Computed values

Zr3InN (space group Cmcm) / PBEsol / D_calc 7.40 g/cc / D(EF) 0.56 per eV per atom
CaI3(SCN) (space group P-1) / r²SCAN / electronic dielectric constant 5.23
cesium bismuth bromide (Cs3Bi2Br9) (space group P-3m1) / r2SCAN+rVV10, averaged at 300 K / average effective mass of holes 1.25 m_e
fcc yttrium dihydride / r²SCAN / D_calc 4.29 g/cc / energy above the lowest-energy combination of other phases -27 meV per atom / D(EF) 0.22 per eV per atom; vs expt.: density = 4.237 g/cm³
B19 AuCd (space group Pmma) / r2SCAN+rVV10 / net magnetization 0.00 μB/atom
ThCu2Si2 (space group I4/mmm) / r2SCAN+rVV10 / net magnetization 0.00 μB/atom
KCdSn3 (space group I4mm) / r²SCAN / planar-surface αs 43 % / localised surface plasmon Q factor (−ε1/ε2) for 555 nm light 0.00 / reflectance at 555 nm 43 % / visible light transmittance of a film 10 nm thick 31 % / polarization contrast in reflectance at 555 nm 13 points / intermediate-to-maximum principal plasma frequency ratio 1
Ta2TcOs (space group Fm-3m) / phonons alone in r2SCAN, at 300 K / electron MFP at 300 K from r²SCAN 4.2 nm
La3LuSb2 (space group P-4m2) / r²SCAN (remark: the magnetic order is undecided) / maximum local magnetic moment 0.14 μ_B / saturation magnetisation μ_0M_s 0.01 T / magnitude of the spin polarization at the Fermi level 5 % / FM stabilisation energy against the most favourable competing order 3 meV per magnetic atom
Zr3Hg (space group Pm-3n) / PBEsol / ΔHf -0.27 eV atom⁻¹
SrGaAsO (space group R3m) / r²SCAN / ΔHf -1.79 eV atom⁻¹
La3NpO8 (space group Pm-3m) / r²SCAN / D_calc 7.64 g/cc / energy above the lowest-energy combination of other phases 70 meV per atom / atomization energy per atom 6.61 eV atom⁻¹
VBe4C3 (space group P63/mmc) / time-dependent LDA / main peak position of the TDDFT energy-loss function 24.0 eV
Sc2Ru (space group I4/mmm) / PBEsol / computed Eg 0.00 eV
ordered Sr0.5Ca0.5CuO2 (space group Amm2) / vdW-DF-cx / net magnetization 0.00 μB/atom
zinc silicon arsenide (ZnSiAs2) (space group Pna21) / a calculation of effective masses (r2SCAN on HSE06's structure, without spin-orbit coupling) / average effective mass of holes 0.42 m_e / DOS effective mass of electrons mde 0.88 m_e / lightest principal electron mass 0.22 m_e / heaviest principal electron mass 1.59 m_e / energy of the next band above the CBM at the same k-point, relative to the CBM 0.42 eV / hole DOS mass 0.55 m_e
potassium hexafluoronickelate(IV) (K2NiF6) (space group Fm-3m) / r2SCAN+rVV10 (remark: without LO-TO splitting) / highest-frequency Γ mode without LO–TO splitting 659 1/cm; vs expt.: highest zone-centre phonon = 658 cm⁻¹ (nu3 Ni-F stretch)
molybdenum sulfide selenide (MoSeS) (space group P-6m2) / r2SCAN+D4 / hole effective mass in the lightest direction 0.79 m_e / effective hole mass mh* along the direction of largest mass 1.02 m_e / energy separation to the next band at the valence band maximum 1.04 eV / electron effective mass averaged in the layer plane 0.42 m_e
K3TaO4 (space group Pmn21) / r2SCAN, of the electrons alone, at long wavelengths / refr. index 1.541 / birefringence Δn 0.014
SrSn3Sb4 (space group Pm-3m) / PBE / atomic volume 31.9 Å^3/atom
LiLaWH9 (space group P-6m2) / PBEsol / net magnetization 0.00 μB/atom
Cs2NaAs7 (space group R3m) / G0W0 from r2SCAN (with r2SCAN's spin-orbit coupling added) / computed min. direct gap (G0W0, incl. SOC) 2.46 eV / computed difference between the direct and fundamental band gaps (G0W0+SOC) 0.23 eV
KTiF5 (space group C2/m) / r²SCAN / net magnetization 0.00 μB/atom
GeI2 (space group P63mc) / r2SCAN+rVV10 / atomic volume 35.5 Å^3/atom; vs expt.: GeI2 (P-6m2): volume = 32.94 Å³/atom (diffraction)
Na2Al4O7 (space group P-31m) / HSE06 / computed smallest direct gap 5.75 eV
ordered K0.5Li0.5Bi (space group P4/mmm) / r²SCAN / net magnetization 0.00 μB/atom
LaZrO2N (space group Pnma) / r2SCAN+rVV10 / pressure dependence of the mean index of refraction d⟨n⟩/dP 0.77 10⁻³ per GPa / max. stress optical coefficient (SOC) 3.8 per TPa / largest longitudinal-mode acousto-optic figure of merit 0.47 10⁻¹⁵ s³/kg / max. Brillouin FOM (n⁷p²/ρv) 75.4 10⁻⁹ m² s/kg
Ca3AlN3 (space group P21/c) / r²SCAN / atomic volume 14.5 Å^3/atom
ordered K0.5Li0.5F (space group I-42d) / r²SCAN / atomic volume 13.8 Å^3/atom
NaNi2S3 (space group P-3m1) / r²SCAN / electronic dielectric constant 13.47 / minimum optical phonon frequency at q = 0 56 1/cm / highest phonon frequency at Γ with the non-analytical term correction 386 1/cm
UIrGa5 (space group P4/mmm) / r²SCAN / ΔHf -0.54 eV atom⁻¹
Cs3Tl3WO6 (space group R3) / r²SCAN / atomic volume 21.7 Å^3/atom